DFT results

| Formula | Symmetry | System | Functional | Remark | Result | experiment |
|---|---|---|---|---|---|---|
| Co3Al2GeO8 | Imm2, no. 44 | -2.25% strain applied along the [100] axis | hybrid DFT (HSE06) | - | net spin moment 0.21 Bohr magnetons per atom | - |
| Al4AsPS3 | P-6m2, no. 187 | - | DFT (PBE) | - | a 7.572 angstrom; unit cell dimension c 3.570 angstrom; mass density 2.904 g/cm³; average nearest-neighbor distance 2.431 angstrom | - |
| CoNi4Cu5 | P-6m2 | -1.5% biaxial strain in the (0001) plane | DFT (PBEsol) | - | net spin moment 0.16 Bohr magnetons per atom | - |
| SrCaFeBiO6 | F-43m | on the lattice of SrCaFeNbO6 | DFT (PBEsol) | - | net spin moment 0.24 Bohr magnetons per atom | - |
| CuCo7 | P4/mmm, no. 123 | -1.5% biaxial strain parallel to (001), zero out-of-plane strain | MEAM (force field) | - | elastic strain energy 6.872 meV per atom; average in-plane stress (tensile positive) -6.791 GPa | - |
| half-Heusler niobium iron antimonide | - | - | DFT (PBEsol) | - | calculated minimum direct band gap 1.220 eV | - |
| ordered WS0.5Se1.5 | P3m1, no. 156 | - | DFT-LDA | doubtful: it includes the strain energy of another functional's geometry | energy relative to the Pmn21 ordering 3.688 meV per atom | - |
| B2 sodium chloride | Pm-3m, no. 221 | - | DFT (PBE) | - | mass density 2.264 g/cm³; average nearest-neighbor distance 3.031 angstrom; a 3.500 angstrom; minimum nearest-neighbour distance for Na 3.031 angstrom | NaCl (Fm-3m): density 2.16 g/cm³ (300 K) |
| InGaSSe | P-6m2, no. 187 | under biaxial strain of +0.75% in the (0001) plane | r2SCAN+D4 | - | volume 25.8 Å3/atom | - |
| Ni2InSb | Pmm2, no. 25 | 4 GPa | DFT (PBE) | - | calculated band-gap energy 0.00 eV | - |
| ZrTa4C5 | C2/m, no. 12 | - | DFT (PBEsol) | - | density of states within about 0.2 eV of the Fermi energy 0.284 states/eV per atom | - |
| CuNbO3 | R-3, no. 148 | - | DFT (PBE) | doubtful: it includes the strain energy of another functional's geometry | ΔEf -1.88 eV atom⁻¹ | - |
| Nb2MoRu9 | P4/mmm, no. 123 | under biaxial strain of -1.5% in the (110) plane | DFT (PBE) | - | volume 14.3 Å3/atom | - |
| Li3Zr2Ir3B | R3m | - | DFT (PBEsol) | - | a 5.686 angstrom; unit cell dimension c 13.27 angstrom; mass density 10.60 g/cm³; average nearest-neighbor distance 2.223 angstrom; smallest first-neighbour distance of zirconium 2.634 angstrom; d_max from Zr to its first coordination shell 2.921 angstrom | - |
| Sb8Se6Te5S | - | atomically thin sheet, both in-plane lattice constants changed by +2% | DFT-LDA | - | elastic strain energy 4.079 meV per atom; mean normal membrane stress (tension positive) 1.466 N/m | - |
| Cd2HgZnS4 | P3m1, no. 156 | [11-20] axis strained by -3%, remaining dimensions unchanged | HSE06@PBE | - | calculated minimum direct band gap 1.603 eV | - |
| Ti3Cu | Pm-3n, no. 223 | - | WC | - | longitudinal wave velocity of the polycrystalline aggregate 6.066 km s⁻¹; vt (polycrystal) 3.185 km s⁻¹; Debye temperature from elastic wave velocities 429.7 K | - |
| Pb3Zr2HfO9 | Amm2 | - | DFT (PBE) | - | volume 14.9 Å3/atom | - |
| ordered Sc0.75Ga0.25N | Pm, no. 6 | - | PET-MAD-S 1.6 (machine-learned potential) | - | volume 12.8 Å3/atom | - |
| zinc blende gallium phosphide | - | - | DFT (PBE) | without LO-TO splitting | top zone-centre optical mode 345 1/cm | highest zone-centre phonon 364.2 cm⁻¹ (far-infrared ellipsometry) |
| ordered Li0.5Na0.5O | P4/mmm, no. 123 | - | DFT-LDA | doubtful: it includes the strain energy of another functional's geometry | ΔEf -0.78 eV atom⁻¹ | - |
| FeCoF4 | Cmmm, no. 65 | -0.8% strain applied along the [010] axis | DFT (PBE) | - | volume 12.2 Å3/atom | - |
| Sn3CO8 | C2 | - | DFT (PBEsol) | - | effective mass of electrons 0.32 m0 | - |
| stage-1 rubidium graphite | - | -0.75% strain applied along the [010] axis | DFT (r2SCAN) | - | volume 13.3 Å3/atom | - |